Mg$_2$HfAu$_2$Ga$_2$ (R-3m, No. 166) by PBEsol → volume 18.4 Å³ per atom
Cd$_2$BiPO$_6$ (Cmc2$_1$, No. 36) by SevenNet-0+D3(BJ) (machine-learned potential) → formation energy -1.71 eV per atom
Sr$_3$V$_2$Se$_7$ (I4/mmm, No. 139) by GAM → volume 27.3 Å³ per atom
Ru$_2$CoPt$_4$Cu (P4/mmm, No. 123) by PBEsol → bulk modulus 268 GPa
In$_4$S$_2$Se$_3$Te (Pm, No. 6), at 1.5 GPa by r2SCAN+D3(BJ) → onset of strong absorption (10 per μm) 2.191 eV, reflectance at 589 nm 30.90 %, refractive index at 589 nm 3.450, extinction coefficient at 589 nm 0.411, refractive index at 193 nm 1.969, extinction coefficient at 193 nm 1.941
Co3Ni3Ge2Si4 (Pm), at 4 GPa by r2SCAN (remark: doubtful: the average over energy may be far from the value at the Fermi level itself, and can even change the other way) → density of states within about 0.4 eV of the Fermi level 0.488 states/eV per atom
ReMo3S2Se4Te2 (P3m1) by HSE06+D3(BJ) → theoretical band gap 0.00 eV
Ca$_4$TeSF$_4$ (Cmmm, No. 65), +2.4% uniaxial strain along [010] by r2SCAN → onset of strong absorption (10 per μm) 3.623 eV, reflectance at 589 nm 13.70 %, refractive index at 589 nm 2.175, extinction coefficient at 589 nm 0.000, refractive index at 193 nm 1.732, extinction coefficient at 193 nm 1.833
GaB$_4$N$_3$P$_2$ (R3m, No. 160) by PBEsol → volume 9.3 Å³ per atom
Ni$_2$GeS$_4$ (Fd-3m, No. 227), +3% biaxial strain in the (001) plane, other dimensions held by optB88-vdW → density of states within about 0.4 eV of the Fermi level 0.738 states/eV per atom
Cr$_2$Ga$_2$Se$_5$ (P-3m1, No. 164) by rVV10 → bulk modulus 42 GPa
SrV$_2$O$_4$ (Cmcm, No. 63) by PET-OMat-S (machine-learned potential) → lowest optical phonon at the zone centre (negative if imaginary) -210.6 cm⁻¹
NiOF$_3$ (C2/m, No. 12), -1.6% uniaxial strain along [010] by rVV10 → largest spin moment on one atom 1.894 μB, energy relative to the unstrained cell 0.998 meV/atom, uniaxial stress, positive in tension -1.601 GPa
MnFe$_3$Co (I4mm, No. 107), on the lattice of MnFe3Pt by PBEsol → magnetic moment 2.19 μB per atom
Sc$_2$CF$_2$ (R-3m, No. 166), +2.25% shear strain between [11-20] and [0001] by LDA → theoretical smallest direct gap 1.286 eV
C18H10Se2 (P21/c) by r2SCAN+D4 → lowest optical phonon at the zone centre (negative if imaginary) 42.33 cm⁻¹, mean electronic relative permittivity 3.830, long-wavelength refractive index (mean over directions) 1.957
3R-LaCuO$_2$, -1.5% biaxial strain in the (11-20) plane by PBEsol → electron effective mass 0.69 electron masses
urea (CH$_4$N$_2$O) (P-42$_1$m, No. 113), at 6 GPa by LDA → electron effective mass 1.76 electron masses
SrAg$_2$Al$_3$ (P6/mmm, No. 191) by PET-OMat-S (machine-learned potential) → bulk modulus 66 GPa
Ga2AlPS3 (Cm) by MACE-MPA-0 (machine-learned potential) → volume 22.2 Å³ per atom
C$_4$H$_{10}$N$_2$O$_2$ (Pnma, No. 62), -0.8% biaxial strain in the (100) plane by HSE06+D3 → volume 9.3 Å³ per atom; vs measured: unstrained C4H10N2O2 (Pnma): volume = 10.03 Å³/atom (293 K, diffraction)
Sr$_2$SnIrO$_6$ (C2/m, No. 12) by HSE06 → volume 12.7 Å³ per atom
HfCrRuAl (F-43m), +2.4% biaxial strain in the (111) plane by PBEsol+DMFT → largest lasting moment of a d shell in the paramagnet 3.162 μB, largest instantaneous moment of a d shell 3.445 μB
vacancy-ordered double perovskite Cs$_2$PtI$_6$, +1.5% biaxial strain in the (111) plane by mBJ → electron effective mass 0.58 electron masses
Sr$_2$OTe (P4/nmm, No. 129) by HSE06 → theoretical band gap 2.84 eV
Sn$_4$Si$_3$ (R3m, No. 160) by PBEsol → volume 28.0 Å³ per atom
ordered Cd$_{0.75}$Hg$_{0.25}$Se (Pm, No. 6), -1.2% biaxial strain in the (100) plane by Stillinger-Weber (force field) → energy relative to the unstrained cell 2.747 meV/atom, mean in-plane stress, positive in tension -1.329 GPa
YLiO$_2$ (P6$_3$/mmc, No. 194) by r2SCAN → hole mass (harmonic mean over directions) 1.393 m_e
IrTeBr (C2/m, No. 12) by rMS-RPBEl → electron effective mass 0.45 electron masses
LaVMnP$_2$ (I-4m2, No. 119), on the lattice of SrVMnP2 by HSE06 (remark: doubtful) → density of states within about 0.2 eV of the Fermi level 0.266 states/eV per atom, spin polarisation near the Fermi level 11.42 %, largest spin moment on one atom 3.702 μB
TaRhCoZn (I-4m2, No. 119) by BEEF-vdW → formation energy -0.35 eV per atom
Ti$_5$Mg$_2$ (C2/m, No. 12), +0.75% uniaxial strain along [010] by r2SCAN → volume 18.2 Å³ per atom